Ti4RhCu3 in P4mm
functional: SevenNet-0 (machine-learned potential)
mean atomic volume: 14.8 Å^3/atom

TiNbCu4Al2 in Pmm2
functional: SevenNet-l3i5 (machine-learned potential)
mean atomic volume: 14.2 Å^3/atom

CaHfO3 in R-3
functional: HSE
mean atomic volume: 13.5 Å^3/atom

Hf2GaSb3 in P-4m2, under 4.5 GPa pressure
functional: r²SCAN
mean atomic volume: 21.2 Å^3/atom

GeSi3 in Cc, -3% uniaxial strain along [100]
functional: GFN1-xTB (tight binding)
mean atomic volume: 20.5 Å^3/atom

NbRu2Pt in P4/mmm
functional: WC
mean atomic volume: 14.6 Å^3/atom

BaSr2CoSi2O8 in P-3m1
functional: r²SCAN+rVV10
mean atomic volume: 13.0 Å^3/atom

geikielite (MgTiO3) in R-3, -3.6% uniaxial strain along [1-100]
functional: AM05
mean atomic volume: 10.2 Å^3/atom
measured: unstrained MgTiO3 (R-3): volume = 10.25 Å³/atom (diffraction)

LaAuGa6 in P4/mmm, at 20 GPa
functional: HSE12s
mean atomic volume: 16.8 Å^3/atom

SrAg2GaSn in Imm2
functional: PET-OMAD-S (machine-learned potential)
mean atomic volume: 22.7 Å^3/atom

MnFeAl4 in P4/mmm
functional: r²SCAN
remark: doubtful
mean atomic volume: 13.2 Å^3/atom

Zr2VCr in R-3m
functional: HISS
remark: doubtful
mean atomic volume: 19.8 Å^3/atom